DFT results

## orthorhombic tungsten trioxide (Pbcn)
HSE06 results
lattice parameter a: 7.566 Å
b-axis length: 7.720 Å
c: 7.563 Å
calculated density: 6.971 g/cm3
⟨dNN⟩: 1.774 Å
shortest O–X distance (X in the first shell): 1.758 Å
experiment: density = 7.16 g/cm³ (orthorhombic, 298 K)

## Hf2NbMo3 (R-3m), +1% biaxial strain in the (0001) plane
r2SCAN results
lattice parameter a: 5.404 Å
c: 13.21 Å
calculated density: 11.00 g/cm3
⟨dNN⟩: 2.853 Å
shortest Nb–X distance (X in the first shell): 2.698 Å
distance from Nb to its farthest first-shell neighbor: 2.698 Å

## cubic VSrO3 (Pm-3m)
PBEsol results
lattice parameter a: 3.824 Å
calculated density: 5.540 g/cm3
⟨dNN⟩: 2.070 Å
experiment: a = 3.841 Å (perovskite, powder diffraction)

## tetragonal AlYO2S (P4mm), -3.6% biaxial strain in the (001) plane
HSE06 results
lattice parameter a: 3.511 Å
c: 5.601 Å
calculated density: 4.326 g/cm3
⟨dNN⟩: 2.012 Å
shortest Al–X distance (X in the first shell): 1.844 Å
distance from Al to its farthest first-shell neighbor: 1.844 Å

## monoclinic Ga2AgS3I (Cm)
r2SCAN results
lattice parameter a: 12.84 Å
b-axis length: 3.750 Å
c: 7.268 Å
calculated density: 4.520 g/cm3
⟨dNN⟩: 2.350 Å
conventional unit cell angle β: 98.95 °

## monoclinic ZnBeCu4Ge2Se6Te2 (Pm)
r2SCAN results
lattice parameter a: 6.945 Å
b-axis length: 7.877 Å
c: 6.964 Å
calculated density: 5.587 g/cm3
⟨dNN⟩: 2.392 Å
conventional unit cell angle β: 110.2 °

## marcasite-type nickel diselenide (Pnnm)
r2SCAN results
lattice parameter a: 4.891 Å
b-axis length: 6.002 Å
c: 3.651 Å
calculated density: 6.712 g/cm3
⟨dNN⟩: 2.439 Å
experiment: a = 4.89, b = 5.96, c = 3.67 Å (X-ray powder diffraction, on the paper's own axes), density = 6.72 g/cm³ (kullerudite, calculated from cell, X-ray)

## CaN6 (Fddd)
HSE06 results
lattice parameter a: 5.935 Å
b-axis length: 11.10 Å
c: 11.45 Å
calculated density: 2.187 g/cm3
⟨dNN⟩: 1.367 Å
shortest Ca–X distance (X in the first shell): 2.556 Å
experiment: a = 5.954, b = 11.036, c = 11.331 Å (single crystal, single-crystal X-ray diffraction, on the paper's own axes), density = 2.2 g/cm³

## tetragonal Mn4WTa5 (P4/mmm), at 3 GPa
r2SCAN results
lattice parameter a: 3.069 Å
c: 15.45 Å
calculated density: 14.94 g/cm3
⟨dNN⟩: 2.654 Å
shortest Mn–X distance (X in the first shell): 2.642 Å
distance from Mn to its farthest first-shell neighbor: 2.649 Å

## Ta3W3Ti2 (Immm), at 12 GPa
r2SCAN results
lattice parameter a: 3.181 Å
b-axis length: 4.461 Å
c: 18.02 Å
calculated density: 15.45 g/cm3
⟨dNN⟩: 2.691 Å
shortest Ti–X distance (X in the first shell): 2.643 Å

## tetragonal HgCdOTe (P-4), +0.75% biaxial strain in the (001) plane
r2SCAN results
lattice parameter a: 5.885 Å
c: 11.39 Å
calculated density: 7.688 g/cm3
⟨dNN⟩: 2.393 Å
shortest Cd–X distance (X in the first shell): 2.204 Å
distance from Cd to its farthest first-shell neighbor: 2.231 Å

## rhombohedral In2Ga2Co3 (R-3m)
r2SCAN results
lattice parameter a: 4.268 Å
c: 19.65 Å
calculated density: 8.771 g/cm3
⟨dNN⟩: 2.440 Å
shortest In–X distance (X in the first shell): 2.550 Å
distance from In to its farthest first-shell neighbor: 3.175 Å